Computed values

With LDA+SOC, we obtain for a two-dimensional crystal of GeC [P6_3/mmc, hexagonal] (5 layers) a theoretical band-gap energy of 0.6 eV.
Calculations on a two-dimensional crystal of MnCl3 [P3_212, trigonal] (2 layers) with HSE (remark: not the ground state) yield a theoretical band-gap energy of 1.7 eV.
With PBE+D3(BJ), we obtain for a two-dimensional crystal of GaInSe2 [Cm, monoclinic] (2 layers) a theoretical band-gap energy of 1.2 eV.
Calculations on CdGeN2 [P3m1, trigonal] with GGA-PBE yield a theoretical band-gap energy of 0.0 eV.
Calculations on a (001) slab of TiGe2O6 [C2, monoclinic] (17.3 Å film) with HSE yield a theoretical band-gap energy of 5.8 eV.
Calculations on vacancy-ordered double perovskite Cs2TeCl6 with HSE06@PBE yield a theoretical band-gap energy of 3.4 eV. As measured, Cs2TeCl6 (Fm-3m) has an optical gap of 2.51 eV (powder, optical absorption edge).
With LDA, we obtain for a two-dimensional crystal of Sn3PbO4 [P4mm, tetragonal] (2 layers) a theoretical band-gap energy of 1.1 eV.
Calculations on ZrHfO4 [Pc, monoclinic] with GGA-PBEsol yield a theoretical band-gap energy of 3.7 eV.
Calculations on a two-dimensional crystal of β-GaSe [P6_3/mmc, hexagonal] (2 layers) with HSE06@PBE yield a theoretical band-gap energy of 2.3 eV. Measurements on GaSe (P63/mmc) find an optical gap of 3.3 eV (nanostructure, 1 layer, cathodoluminescence).
With HSE06@PBE, we obtain for PdRb2C2 [P-3m1, trigonal] a theoretical band-gap energy of 2.5 eV. As measured, it has an optical gap of 2.77 eV (at the absorption edge's inflection point, at an unstated temperature, by diffuse reflectance, on a powder).
With GGA-PBE, we obtain for a (110) slab of cubic BAs (11.8 Å film) a theoretical band-gap energy of 0.3 eV. Measurements on BAs (cubic, F-43m) find a band gap of 2.1 eV (single crystal, (110) face, approximate, interior of cleaved surface, p-type, possible tip-induced band bending, scanning tunnelling spectroscopy).
Calculations on a (100) slab of CuCo3 [I4/mmm, tetragonal] (5.2 Å film) with revPBE yield a theoretical band-gap energy of 0.0 eV.
With HSE, we obtain for MoAsF [R3m, rhombohedral] a theoretical band-gap energy of 1.9 eV.
Calculations on IrCoNiSi6 [P3m1] with LDA yield a theoretical band-gap energy of 0.0 eV.
Calculations on a (001) slab of SrI2 [Pnma, orthorhombic] (17.0 Å film) with PBE0@PBE yield a theoretical band-gap energy of 4.6 eV.
Calculations on a two-dimensional crystal of Sn3S2Se4 [R3, rhombohedral] (2 layers) with HSE06@PBE yield a theoretical band-gap energy of 1.5 eV.